GGA-PBEsol predicts that omega-Nb (P6/mmm) (remark: without LO-TO splitting) has a highest zone-center phonon of 201 cm-1. GGA-PBEsol gives BaCu3O4 (Cmmm) (+3% uniaxial strain along [001]) a volume of 15.1 Å³/atom. Measurements on unstrained BaCu3O4 (Cmmm) find a volume of 14.80 Å³/atom (diffraction). r²SCAN+D3(BJ) predicts that Y2SeH4 (R-3m) has a formation energy of -1.17 eV/atom. r²SCAN gives YCuSnS3 (P2_1/m) a lowest optical phonon at the zone centre (negative if imaginary) of 53.79 cm⁻¹, a mean electronic relative permittivity of 8.113 and a long-wavelength refractive index (mean over directions) of 2.848. MACE-MPA-0 (machine-learned potential) predicts that K2RuO2Cl4 (I4/mmm) has a volume of 28.0 Å³/atom. PET-OMAD-S (machine-learned potential) predicts that In3Ga2B2P7 (R3m) has a volume of 19.7 Å³/atom. r²SCAN+SOC predicts that MoN (R3m) has a volume of 10.0 Å³/atom. In experiments on MoN (P63mc), the volume is 10.01 Å³/atom (diffraction). MACE-MPA-0 (machine-learned potential) gives La2NCl (R-3m) a formation energy of -1.69 eV/atom.